Compound  Symmetry  Case  Method  Valence band maximum below the vacuum level [eV]  experiment
MgGa2SiAs4 (102)  I-42m, No. 121  -  r2SCAN+rVV10  5.3  -
CaBi2S4 (0001)  R-3m, No. 166  -  DFT-r2SCAN  6.8  -
β-InGaO3 (100)  -  -  DFT-r2SCAN  6.9  -
Na2Co5O10 (20-1)  C2/m, No. 12  -  r2SCAN+U+rVV10  6.2  -
NaSr5Mn6O18 (110)  Cmc21, No. 36  -  DFT-r2SCAN  5.4  -
AgScInO3(OH)  P21/m  (001) surface  DFT-r2SCAN  5.0  -
strontium selenogallate (011)  Cccm, No. 66  -  r2SCAN+rVV10  6.3  -
zinc tin diphosphide (0001)  R-3m, No. 166  -  r2SCAN+rVV10  5.3  ZnSnP2 (I-42d): ionisation energy 5.2 eV
aluminium monotelluride (001)  P2/m, No. 10  -  r2SCAN+rVV10  5.0  -
InGaSb2 (110)  Pmc21, No. 26  -  r2SCAN+rVV10  4.7  -
Ca3Sn2O7 (100)  Cmc21, No. 36  -  DFT-r2SCAN  4.9  -
Mg3B2N4 (210)  P2/c, No. 13  -  DFT-r2SCAN  4.7  -
Sr3V2O8  R-3m  (10-11) surface  DFT-r2SCAN  5.0  -
Bi2Se2S  R-3m  (0001) surface  r2SCAN+rVV10  5.9  -
BeGeAs2 (010)  Pca21, No. 29  -  DFT-r2SCAN  5.3  -
ScInTe2 (0001)  R-3m, No. 166  -  DFT-r2SCAN  3.6  -
Al2CS  Pna21  (210) surface  DFT-r2SCAN  4.6  -
Li2LaAlTe4 (100)  I-42m, No. 121  -  r2SCAN+rVV10  6.2  -
MgAl2Te4 (001)  I-42m, No. 121  -  r2SCAN+rVV10  5.1  -
BaAg2GeS4 (001)  I-42m, No. 121  -  r2SCAN+rVV10  5.2  -
Ca4ScGaAl2O10  P21/c  (010) surface  DFT-PBEsol  5.9  -
silver tantalate (101)  Pnma, No. 62  -  DFT-r2SCAN  5.2  -
LiGaSiO4 (110)  Imma, No. 74  -  DFT-r2SCAN  6.4  -
Al2Cr4O9 (01-12)  P-3c1, No. 165  -  DFT-r2SCAN  5.3  -